Computed values

When Al$_{2}$Zn$_{3}$Te$_{6}$ (space group R3, #146) is calculated with r2SCAN+D4, the hole effective mass m$_{h}$* harmonically averaged over directions is 0.627 m0.
When SnZrC$_{2}$ (space group P3m1, #156) is calculated with SCAN+rVV10 (remark: doubtful), the hole effective mass m$_{h}$* harmonically averaged over directions is 0.872 m0.
We ran SevenNet-l3i5 (machine-learned potential) on Rh$_{2}$Ta (space group Cmcm, #63) (biaxial ε$_{∥}$ = -1.2%, (010) plane) and found that its min. optical phonon freq. at Γ (imag. as negative) is 44.46 cm⁻¹.
When ZrNb$_{3}$S$_{5}$Te$_{3}$ (space group P3m1, #156) is calculated with r2SCAN+D3(BJ), the ΔH$_{f}$ is -1.07 eV per atom.
When SrAg2Se2 (space group I4/mmm) is calculated with LDA (remark: doubtful), the hole effective mass m$_{h}$* harmonically averaged over directions is 0.779 m0.
When Zn$_{2}$Cd$_{2}$S$_{3}$Se (space group Cmm2, #35) (+2.4% strain applied along the [010] axis) is calculated with Stillinger-Weber (force field), the volume is 23.3 Å³/atom.
When Zn$_{2}$CdMgS$_{4}$ (space group P$\bar{4}$2m, #111) is calculated with r²SCAN, the hole effective mass m$_{h}$* harmonically averaged over directions is 0.479 m0.
We ran MACE-MPA-0 (machine-learned potential) on YAlO2S (space group P4mm) and found that its volume is 14.7 Å³/atom.
When silver telluride (Ag$_{2}$Te) (space group P6$_{3}$/mmc, #194) is calculated with r²SCAN, the volume is 23.0 Å³/atom. Experimentally, Ag2Te (P21/c) has a volume of 22.56 Å³/atom (297 K, diffraction).
When MnScGe (space group P$\bar{6}$2m, #189) is calculated with vdW-DF-cx, the mean density of states in a window of roughly ±0.4 eV centred on E$_{F}$ is 0.919 states/eV per atom, the spin polarisation near the Fermi level is -28.76 % and the highest spin magnetic moment among all atomic sites is 2.935 μB.
When Ga$_{4}$BSb$_{5}$ (space group Imm2, #44) (in the Al$_{4}$BSb$_{5}$ lattice) is calculated with HSE06, the computed smallest valence-to-conduction band gap at the same k-point is 0.562 eV.
When TlCs$_{2}$Cl$_{3}$ (space group Immm, #71) is calculated with LDA, the min. optical phonon freq. at Γ (imag. as negative) is -43.57 cm⁻¹.
We ran GGA-PBEsol on Cu$_{2}$RuNb (space group P4/mmm, #123) and found that its Debye temperature Θ$_{D}$ from the average sound velocity is 355.3 K.
We ran GGA-PBEsol on RhAuS$_{2}$ (space group R$\bar{3}$m, #166) and found that its hole effective mass m$_{h}$* harmonically averaged over directions is 0.836 m0, its G$_{H}$ is 34.82 GPa, its polycrystalline Young's modulus (Hill) is 95.36 GPa, its elastic constant C$_{11}$ is 149.9 GPa and its elastic constant C$_{12}$ is 71.28 GPa.
When ScInS2 (space group P63/mmc) (-4.5% biaxial strain in the (0001) plane) is calculated with HSE06, the a is 3.570 Å, the length of lattice vector c is 15.25 Å, the crystallographic density D$_{x}$ is 4.419 g/cm³, the mean nearest-neighbor separation is 2.685 Å, the distance from sulfur to the closest atom in its first coordination shell is 2.546 Å and the maximum distance from S to its first-shell neighbors is 2.546 Å.
When Al$_{3}$RuTa$_{2}$ (space group P6$_{3}$/mmc, #194) is calculated with GGA-PBEsol, the volume is 15.1 Å³/atom.